{"compound": "CuAg3Cl4", "space_group": "P-43m", "method": "DFT-PBEsol", "E_form [eV/atom]": -0.4}
{"compound": "orthorhombic CrI2", "system": "two-dimensional crystal, 2-layer", "method": "r2SCAN+rVV10", "net magnetization [μB/atom]": 1.3}
{"compound": "L10 CoPt", "space_group": "P4/mmm", "method": "WC", "calculated VBM–CBM gap [eV]": 0.0, "observed": "CoPt (phase not stated): band gap = 0 eV (metallic, no gap)"}
{"compound": "TiTaNbC3", "space_group": "I4mm", "method": "MACE-MPA-0 (machine-learned potential)", "VRH shear modulus G [GPa]": 208.3, "Young's modulus (Voigt–Reuss–Hill average) [GPa]": 514.4, "stiffness matrix element C11 [GPa]": 591.5, "stiffness matrix element C12 [GPa]": 235.4, "stiffness matrix element C13 [GPa]": 146.3, "stiffness matrix element C33 [GPa]": 668.2}
{"compound": "Ni2InBi", "space_group": "Pmn21", "method": "PET-OMat-S (machine-learned potential)", "E_form [eV/atom]": 0.0}
{"compound": "CsRbH2", "space_group": "R-3m", "method": "revTPSS", "average electron effective mass [m0]": 0.49}
{"compound": "In3GaSe4", "space_group": "Pm", "system": "two-dimensional crystal, 1L", "method": "r2SCAN+D3(BJ)", "remark": "doubtful", "ionization potential (IP) [eV]": 6.3}
{"compound": "In2GaAl3P3As3", "space_group": "Cm", "method": "DFT-r2SCAN", "shortest interatomic distance [angstrom]": 2.359}
{"compound": "(001)-oriented MgC2 surface", "space_group": "I4/mmm", "system": "16.9 Å slab", "method": "SCAN", "conduction band minimum below the vacuum level [eV]": 4.7}
{"compound": "LiFe6Ge4", "space_group": "R-3m", "method": "DFT-PBEsol", "density of electronic states g(E) within roughly 0.4 eV on either side of the Fermi level [states/eV per atom]": 0.765, "spin polarisation near the Fermi level [%]": -51.58, "largest single-site spin moment (m_max) [μB]": 1.597}
{"compound": "WMoSe3Te", "space_group": "P3m1", "system": "Sb at the Mo position (Sb_Mo), 1 of 4 replaced", "method": "PBE+D3(BJ)", "unit cell dimension a [angstrom]": 3.429, "cell parameter along the c axis [angstrom]": 12.77, "average distance from the dopant site to its 6 nearest neighbors [angstrom]": 2.689, "volumetric strain based on volume per atom [%]": 4.075}
{"compound": "Mg2STe", "space_group": "Pmn21", "method": "PET-MAD-S 1.6 (machine-learned potential)", "E_form [eV/atom]": -1.3}
{"compound": "Bi4S3Te3", "space_group": "Cm", "system": "two-dimensional crystal, 2-layer", "method": "PBE+D3(BJ)", "calculated VBM–CBM gap [eV]": 0.4, "observed": "bulk Bi2Te1.5S1.5 (alloy, R-3m): band gap = 0.2 eV (ARPES at 10-80 K)"}
{"compound": "NbWMo2S8", "space_group": "Cm", "system": "two-dimensional crystal, 2-layer", "method": "PBE+D3(BJ)", "density of electronic states g(E) within roughly 0.2 eV on either side of the Fermi level [states/eV per atom]": 0.328}
{"compound": "(11-20)-oriented TiCrC2 surface", "space_group": "R-3m", "system": "4.4 Å slab", "method": "DFT-r2SCAN", "remark": "doubtful", "density of electronic states g(E) within roughly 0.2 eV on either side of the Fermi level [states/eV per atom]": 0.500}
{"compound": "CoCuAl2", "space_group": "Cmmm", "system": "(010) surface, 9.8 Å film", "method": "DFT-r2SCAN", "remark": "doubtful: it includes the strain energy of another functional's geometry", "surface energy per unit area [J/m2]": 2.1}
{"compound": "Ti5Al2C3 MAX phase", "method": "DFT (LDA)", "unit cell dimension a [angstrom]": 3.023, "cell parameter along the c axis [angstrom]": 47.78, "observed": "a = 3.064, c = 48.23 Å (powder, X-ray diffraction)"}
{"compound": "(010)-oriented ScCu2InO4 surface", "space_group": "C2/m", "system": "8.1 Å slab", "method": "MACE-MPA-0 (machine-learned potential)", "surface energy per unit area [J/m2]": 1.0}
{"compound": "Zn2SSe", "space_group": "R3m", "system": "neutral Se-on-S antisite (Se_S), 28-atom host supercell", "method": "DFT-r2SCAN", "average displacement of first-nearest-neighbor atoms away from the defect site [angstrom]": 0.086, "maximum atomic displacement in the host lattice [angstrom]": 0.086}
{"compound": "(010)-oriented FeCoB2 surface", "space_group": "Amm2", "system": "8.6 Å slab", "method": "r2SCAN+rVV10", "net magnetization [μB/atom]": 0.5}
{"compound": "Mg2Hg2SeS3", "space_group": "Fmm2", "system": "Br at the S position (Br_S) (site 1 of 2), 1 of 12 replaced", "method": "WC", "remark": "doubtful: it includes the strain energy of another functional's geometry", "energy of substitution [eV]": 0.6}
{"compound": "(11-20)-oriented Mg3ZnO4 surface", "space_group": "R-3m", "system": "4.5 Å slab", "method": "DFT-PBEsol", "ionization potential (IP) [eV]": 4.3}
{"compound": "3R-TaS2", "method": "rev-vdW-DF2", "density of electronic states g(E) within roughly 0.2 eV on either side of the Fermi level [states/eV per atom]": 0.779, "average band velocity magnitude at EF [10⁵ m/s]": 2.610}
{"compound": "In3Ga2P3As2", "space_group": "Cm", "method": "HSE06@PBE", "calculated widest DOS gap near the Fermi level EF [eV]": 0.798, "calculated highest occupied to lowest unoccupied eigenvalue gap [eV]": 0.798}